Calculated properties

DFT-PBEsol gives Hg2PCl (space group P3m1) (on the lattice of Cd2PCl) a density of states within about 0.2 eV of the Fermi level of 0.152 states/eV per atom.
DFT (r2SCAN) predicts that the lead silicide Pb3Si (space group R3m) has a density of states within about 0.2 eV of the Fermi level of 0.224 states/eV per atom.
DFT-PBEsol gives Ga3AsSb2 (space group P3m1) (uniaxial ε_[1-100] = +3.6%, ε_⊥ = 0) a density of states within about 0.2 eV of the Fermi level of 0.037 states/eV per atom, an energy relative to the unstrained cell of 10.05 meV/atom and a uniaxial stress, positive in tension of 3.414 GPa.
DFT (LDA) gives the cobalt nickel oxide CoNiO3 (space group R-3) (ε_biax = -1.5% in the (0001) plane) a density of states within about 0.2 eV of the Fermi level of 0.803 states/eV per atom and a largest spin moment on one atom of 0.000 μB.
SCAN predicts that Ti2SiGe3 (space group C2) (+1% uniaxial strain along [001]) has a density of states within about 0.2 eV of the Fermi level of 0.349 states/eV per atom.
DFT (r2SCAN) predicts that Ni2PtCuAl2 intermetallic (space group P-4m2) (at 10 GPa) has a density of states within about 0.2 eV of the Fermi level of 0.559 states/eV per atom.
PBEsol+U predicts that BaCaCr2O6 (space group P4/mmm) (spins alternating (001) planes) has a density of states within about 0.2 eV of the Fermi level of 0.480 states/eV per atom and a largest spin moment on one atom of 2.089 μB.
DFT (r2SCAN) predicts that Sr2AuSbS4 (space group Pmmm) (at 1.5 GPa) has a density of states within about 0.2 eV of the Fermi level of 0.074 states/eV per atom.
rev-vdW-DF2 gives CsCl-type RuGa a density of states within about 0.2 eV of the Fermi level of 0.963 states/eV per atom, a mean Fermi velocity of 4.550 10⁵ m/s, a shear modulus (Hill average) of 90.63 GPa, a Young's modulus (Hill average) of 237.1 GPa, an elastic constant C11 of 299.3 GPa and an elastic constant C12 of 159.0 GPa.
DFT-PBE predicts that the calcium tungsten nitride Ca2WN2 (space group C2/m) has a density of states within about 0.2 eV of the Fermi level of 0.413 states/eV per atom.
revPBE gives HfTi3Si3Ge (space group Pm) a density of states within about 0.2 eV of the Fermi level of 0.304 states/eV per atom.
r2SCAN+SOC gives Li2PdIn intermetallic (space group F-43m) (at 5 GPa) a density of states within about 0.2 eV of the Fermi level of 0.332 states/eV per atom and a mean Fermi velocity of 9.696 10⁵ m/s.
DFT-PBE predicts that W5Mo2 intermetallic (space group Fmmm) (ε_biax = -3% in the (001) plane) has a density of states within about 0.2 eV of the Fermi level of 0.488 states/eV per atom, an energy relative to the unstrained cell of 53.02 meV/atom and a mean in-plane stress, positive in tension of -18.30 GPa.
DFT-PBE gives B2 AlNi (space group Pm-3m) (ε_biax = +3% in the (111) plane) a density of states within about 0.2 eV of the Fermi level of 0.441 states/eV per atom, a mean Fermi velocity of 7.051 10⁵ m/s, an energy relative to the unstrained cell of 22.27 meV/atom and a mean in-plane stress, positive in tension of 9.459 GPa.
DFT-PBE predicts that ScHfCu2 (space group P4/mmm) has a density of states within about 0.2 eV of the Fermi level of 1.145 states/eV per atom.
LAK predicts that In2TeS (space group R-3m) has a density of states within about 0.2 eV of the Fermi level of 0.493 states/eV per atom and a mean Fermi velocity of 6.919 10⁵ m/s.
DFT-PBE predicts that NiFe (space group R-3m) has a density of states within about 0.2 eV of the Fermi level of 0.909 states/eV per atom, a mean Fermi velocity of 3.431 10⁵ m/s, a spin polarisation near the Fermi level of -62.32 % and a largest spin moment on one atom of 2.549 μB. As measured, NiFe (alloy, Fm-3m) has an ordered moment of 2.6 μB (for Fe, neutron diffuse scattering).
DFT (LDA) gives ZrTaSiN (space group R3m) a density of states within about 0.2 eV of the Fermi level of 0.422 states/eV per atom and a mean Fermi velocity of 4.357 10⁵ m/s.
DFT-PBEsol gives the chromium zirconium hafnium nitride CrZrHfN3 (space group I4mm) a density of states within about 0.2 eV of the Fermi level of 0.352 states/eV per atom, a spin polarisation near the Fermi level of 5.77 % and a largest spin moment on one atom of 2.534 μB.
DFT (r2SCAN) predicts that Sn2CGe (space group R3m) (-1% strain applied along the [1-100] axis) has a density of states within about 0.2 eV of the Fermi level of 0.166 states/eV per atom and a mean Fermi velocity of 4.486 10⁵ m/s.
DFT (r2SCAN) predicts that Sr2GaMnO5F (space group Pmmm) (remark: not the ground state; doubtful) has a density of states within about 0.2 eV of the Fermi level of 0.050 states/eV per atom and a spin polarisation near the Fermi level of -18.37 %.
TPSS gives Na6CTe (space group R-3m) a density of states within about 0.2 eV of the Fermi level of 0.386 states/eV per atom.
DFT-PBE predicts that Re2S3Se (space group P3m1) (on the lattice of W2S3Se) has a density of states within about 0.2 eV of the Fermi level of 0.784 states/eV per atom, a spin polarisation near the Fermi level of 15.06 % and a largest spin moment on one atom of 0.287 μB.
DFT-PBEsol predicts that NbW4 intermetallic (space group Fmmm) (-3% strain applied along the [010] axis) has a density of states within about 0.2 eV of the Fermi level of 0.416 states/eV per atom, an energy relative to the unstrained cell of 16.41 meV/atom and a uniaxial stress, positive in tension of -10.63 GPa.
DFT (r2SCAN) predicts that Ir4Mn3Al intermetallic (space group Im-3m) has a density of states within about 0.2 eV of the Fermi level of 0.616 states/eV per atom, a spin polarisation near the Fermi level of 98.83 % and a largest spin moment on one atom of 3.624 μB.
DFT (r2SCAN) predicts that the niobium molybdenum nitride NbMo3N4 (space group P-6m2) (ε_biax = +1% in the (10-10) plane) has a density of states within about 0.2 eV of the Fermi level of 0.339 states/eV per atom, an energy relative to the unstrained cell of 4.563 meV/atom and a mean in-plane stress, positive in tension of 7.269 GPa.
DFT (r2SCAN) predicts that BC8 germanium has a density of states within about 0.2 eV of the Fermi level of 0.128 states/eV per atom and an energy relative to the P43212 structure of -5.35 meV/atom.
DFT-PBE predicts that the tantalum tin selenide TaSnSe4 (space group P2/m) (with the lattice vectors of TaPtSe4) has a density of states within about 0.2 eV of the Fermi level of 0.392 states/eV per atom.
DFT-PBEsol gives MnP-type nickel monosilicide (uniaxial ε_[001] = +2%, ε_⊥ = 0) a density of states within about 0.2 eV of the Fermi level of 0.309 states/eV per atom.
DFT-PBEsol predicts that Ru3Ir intermetallic (space group Pmm2) has a density of states within about 0.2 eV of the Fermi level of 0.787 states/eV per atom and a mean Fermi velocity of 5.948 10⁵ m/s.
DFT-PBEsol gives the lutetium chromium germanide LuCrGe2 (space group Cmcm) a density of states within about 0.2 eV of the Fermi level of 0.729 states/eV per atom, a spin polarisation near the Fermi level of 9.34 % and a largest spin moment on one atom of 1.669 μB.
SCAN gives Li2MgTl (space group Fm-3m) a density of states within about 0.2 eV of the Fermi level of 0.279 states/eV per atom and a mean Fermi velocity of 10.57 10⁵ m/s.